DFT results

formula & space group & system & theory & remark & result & experiment \\
\hline
N1 V1 W1 & P4/nmm & - & WC & - & calculated bandgap 0.00 eV & - \\
Cl2 Mn1 & C2/m & (001) in-plane biaxial strain of +1.2% & LDA & - & net magnetization 0.00 μ_B/atom & - \\
Hf1 O6 Pb2 Ti1 & R3m & - & SevenNet-0 (machine-learned potential) & - & volume per atom 13.7 Å³/atom & - \\
Re1 S6 Se2 W3 & P3m1 & - & GFN1-xTB (tight binding) & doubtful: it relaxed to a cell whose proportions differ from the given one's by over 8% & incompressibility 54 GPa & - \\
O5 Ta2 & Cmmm & - & LAK & - & calculated smallest direct gap 3.530 eV & O5 Ta2 (Amm2): band gap 4.0 eV (powder, diffuse reflectance) \\
Bi2 O3 & Fd$\bar{3}$m & - & LDA & - & calculated bandgap 2.45 eV & Bi2 O3 (phase not stated): band gap 2.8 eV (n-type) \\
Ag1 Gd1 In3 Rh1 & Pmma & - & PBE+U & - & length of lattice vector a 9.081 Å; lattice parameter b 3.863 Å; unit-cell edge length c 7.600 Å & - \\
Mo2 S3 Te1 & Cm & under uniaxial strain of +3% in the [001] direction & CHGNet 0.3.0+D3(BJ) (machine-learned potential) & - & volume per atom 18.8 Å³/atom & - \\
Gd5Re2B2C5 & Cmmm & - & PBE+U & - & volume per atom 15.3 Å³/atom & - \\
Pb6 S5 Se1 & P$\bar{3}$m1 & - & r²SCAN & doubtful & hole eff. mass (directional harmonic avg.) 0.157 m₀ & - \\
Pt1 Re1 S4 & P2/m & - & rev-vdW-DF2 & - & density 7.819 g cm⁻³; mean nearest-neighbor separation 2.393 Å; length of lattice vector a 5.123 Å; lattice parameter b 3.335 Å; unit-cell edge length c 6.339 Å; β (conventional cell) 92.33 degrees & - \\
Ta2WS6 & Cm & - & PBE+D3(BJ) & - & length of lattice vector a 5.641 Å; lattice parameter b 9.772 Å; unit-cell edge length c 6.216 Å; density 7.508 g cm⁻³; mean nearest-neighbor separation 2.428 Å; β (conventional cell) 107.7 degrees & - \\
CoNiSnSi & P4mm & -1% biaxial strain in the (001) plane & PBEsol+SOC & - & average Fermi velocity 3.536 10⁵ m/s & - \\
Mo1 N3 Ti1 V1 & P3m1 & - & GGA-PBE & - & ΔE$_f$ -0.97 eV atom⁻¹ & - \\
Ga1 In1 Se3 & P6$_3$/mmc & - & GGA-PBEsol & doubtful & C44 27.05 GPa; Poisson's ratio ν$_H$ in the Hill approximation 0.379; longitudinal acoustic velocity (polycrystalline average) 3.863 km/s; transverse acoustic velocity v$_T$ in polycrystalline form 1.704 km/s; elastic Debye temperature θ$_D$ 197.0 K & - \\
Cd2 In2 O5 & P6$_3$/mmc & same cell size and shape as Zn$_2$In$_2$O$_5$ & HSE06@PBE & - & calculated bandgap 1.76 eV & - \\
Ge3 Hf1 N8 Si1 Sn1 & Pm & under uniaxial strain of +0.75% in the [100] direction & GGA-PBE & - & strain energy 0.258 meV per atom; stress along the uniaxial loading direction (positive for tension) 0.828 GPa & - \\
Al1 Si6 Sn1 Zr10 & P$\bar{3}$1m & - & GGA-PBEsol & - & volume per atom 18.4 Å³/atom & - \\
Cr2Ti2O7 & C2/m & - & PBE+U & - & net magnetization 0.00 μ_B/atom & - \\
Li1 Na2 S3 & Amm2 & (001) in-plane biaxial strain of +2% & GGA-PBEsol & - & calculated smallest direct gap 1.487 eV & - \\
O8 Si3 Ti1 & Cmmm & same cell size and shape as GeSi$_3$O$_8$ & GGA-PBEsol & without LO-TO splitting & highest optical phonon frequency at Γ 939 cm^-1 & - \\
rock-salt InP & - & - & GGA-PBE & doubtful & average Fermi velocity 7.095 10⁵ m/s & - \\
Sn2GeGa & Cm & - & GGA-PBEsol & - & calculated bandgap 0.00 eV & - \\
In5 N2 Sb3 & I$\bar{4}$m2 & - & GGA-PBE & - & ΔE$_f$ 0.26 eV atom⁻¹ & - \\